Simulation summary

| Formula | Symmetry | Case | Functional | Remark | Result | measured |
|---|---|---|---|---|---|---|
| Ti<sub>2</sub>MnPt<sub>2</sub>CuAl<sub>2</sub> | P-4m2, No. 115 | - | r2SCAN+SOC | - | DOS near E<sub>F</sub> (about ±0.4 eV) 0.368 states/eV per atom | - |
| niobium molybdenum nitride NbMoN | P4/nmm, No. 129 | neutral Va<sub>Mo</sub>, cell size N<sub>atoms</sub> = 24 | GGA-PBEsol | - | DOS near E<sub>F</sub> (about ±0.4 eV) 0.452 states/eV per atom | - |
| PdIn6 | P4/mmm | - | r²SCAN | - | DOS near E<sub>F</sub> (about ±0.4 eV) 0.429 states/eV per atom | - |
| Y3RhPd2Ga3 | P-62m | - | MACE-MPA-0 (machine-learned potential) | - | Voigt–Reuss–Hill shear modulus 30.33 GPa; Hill-averaged Young's modulus 81.80 GPa; stiffness matrix element C11 138.4 GPa; stiffness matrix element C12 69.72 GPa; stiffness matrix element C13 82.05 GPa; stiffness matrix element C33 88.95 GPa | - |
| Fe-Co-Ni compound FeCoNi<sub>2</sub> | P-3m1, No. 164 | (11-20) surface plane, 6.2 Å thick | r²SCAN | - | DOS near E<sub>F</sub> (about ±0.2 eV) 0.825 states/eV per atom; spin polarisation near the Fermi level -70.21 %; max. atomic spin moment m<sub>s</sub> 3.285 Bohr magnetons | - |
| titanium chromium carbide Ti<sub>3</sub>CrC<sub>4</sub> | R-3m, No. 166 | neutral Va<sub>C</sub> (next to 3 Cr and 3 Ti), cell size N<sub>atoms</sub> = 32 | HSE | - | DOS near E<sub>F</sub> (about ±0.4 eV) 0.184 states/eV per atom; spin polarisation near the Fermi level 31.09 %; total spin moment m<sub>s</sub> of the cell 8.031 Bohr magnetons; max. atomic spin moment m<sub>s</sub> 2.261 Bohr magnetons | - |
| Ba-Ir compound BaIr | P6<sub>3</sub>/mmc, No. 194 | Pd<sub>Ir</sub> (site 1 of 2), substitution level 1/16 | BEEF-vdW | - | DOS near E<sub>F</sub> (about ±0.4 eV) 1.134 states/eV per atom | - |
| RbSbO<sub>2</sub> (001) | C2/c, No. 15 | 7.0 Å thick | r2SCAN+D3(BJ)-ATM | - | surface energy γ 0.39 J/m² | - |
| Zr<sub>4</sub>BN<sub>2</sub> | P2<sub>1</sub>/m, No. 11 | - | MGGAC | - | DOS near E<sub>F</sub> (about ±0.4 eV) 0.379 states/eV per atom | - |
| yttrium scandium nitride YSc<sub>2</sub>N<sub>3</sub> | P-3m1, No. 164 | Hf<sub>Sc</sub>, substitution level 1/8 | PET-OMat-S (machine-learned potential) | - | ΔE<sub>sub</sub> -0.65 eV | - |
| Sc-Ag-Zn-Al compound ScAgZnAl | F-43m, No. 216 | (110) surface plane, 9.1 Å thick | optPBE-vdW | - | DOS near E<sub>F</sub> (about ±0.2 eV) 0.504 states/eV per atom | - |
| Mg-La compound Mg<sub>3</sub>La<sub>4</sub> | Cmmm, No. 65 | - | LDA | - | DOS near E<sub>F</sub> (about ±0.4 eV) 1.380 states/eV per atom | - |
| trirutile-type Li<sub>2</sub>GeF<sub>6</sub> | - | - | rev-vdW-DF2 | doubtful: it includes the strain energy of another functional's geometry | ΔH<sub>f</sub> -2.74 eV/atom | - |
| K<sub>2</sub>NaTiOF<sub>5</sub> (100) | I4mm, No. 107 | 11.7 Å thick | AM05 | - | ionisation energy 6.58 eV | - |
| Hf<sub>2</sub>SnGeO<sub>8</sub> | I-4m2, No. 119 | - | r²SCAN | - | ΔH<sub>f</sub> -2.74 eV/atom | - |
| magnesium tin zinc oxide Mg<sub>2</sub>SnZnO<sub>4</sub> | Pm, No. 6 | - | GGA-PBEsol | - | Voigt–Reuss–Hill shear modulus 29.07 GPa; Hill-averaged Young's modulus 78.84 GPa; isotropic Poisson ratio (VRH) 0.356 | - |
| iron germanide Fe<sub>3</sub>Ge | Fm-3m, No. 225 | - | MS2 | - | max. atomic spin moment m<sub>s</sub> 2.427 Bohr magnetons | Fe3Ge (Pm-3m): ordered moment = 2.2 μB (for Fe, by magnetisation measurements) |
| Mg2Cd3S5 | R-3m | - | r²SCAN | - | ΔH<sub>f</sub> -1.11 eV/atom | - |
| L12 Fe<sub>3</sub>Ga | - | Pt<sub>Fe</sub>, Pt doping level: 16.7% | LDA | - | DOS near E<sub>F</sub> (about ±0.4 eV) 0.789 states/eV per atom; spin polarisation near the Fermi level -46.65 %; total spin moment m<sub>s</sub> of the cell 12.01 Bohr magnetons; max. atomic spin moment m<sub>s</sub> 2.441 Bohr magnetons | - |
| lead tin selenide Pb<sub>5</sub>Sn<sub>2</sub>Se<sub>7</sub> | Immm, No. 71 | neutral Va<sub>Se</sub> (site 4 of 4), cell size N<sub>atoms</sub> = 28 | r2SCANh | - | theoretical maximum bandgap in the neighbourhood of the Fermi energy 0.282 eV; theoretical HOMO-LUMO energy gap ΔE<sub>HL</sub> 0.282 eV | - |
| Au-Zn compound AuZn<sub>5</sub> | P-62m, No. 189 | Al<sub>Zn</sub> (next to 3 Au and 9 Zn), Al doping level: 20% | MS2 | - | DOS near E<sub>F</sub> (about ±0.4 eV) 0.179 states/eV per atom | - |
| Rh-Co compound Rh<sub>5</sub>Co<sub>7</sub> | P3m1, No. 156 | Ir<sub>Co</sub> (site 1 of 7), Ir doping level: 4.76% | r²SCAN | - | DOS near E<sub>F</sub> (about ±0.4 eV) 0.939 states/eV per atom; spin polarisation near the Fermi level -31.02 %; total spin moment m<sub>s</sub> of the cell 48.53 Bohr magnetons; max. atomic spin moment m<sub>s</sub> 2.192 Bohr magnetons | - |
| Ti-Nb-V compound TiNbV<sub>4</sub> | F-43m, No. 216 | W<sub>Nb</sub>, substitution level 1/4 | BLYP | doubtful: it includes the strain energy of another functional's geometry | ΔE<sub>sub</sub> -0.17 eV | - |
| Ru-Cu-Zn compound RuCuZn<sub>2</sub> | R-3m, No. 166 | (10-10) surface plane, 7.7 Å thick | HSEsol | doubtful: it includes the strain energy of another functional's geometry | surface energy γ 1.73 J/m² | - |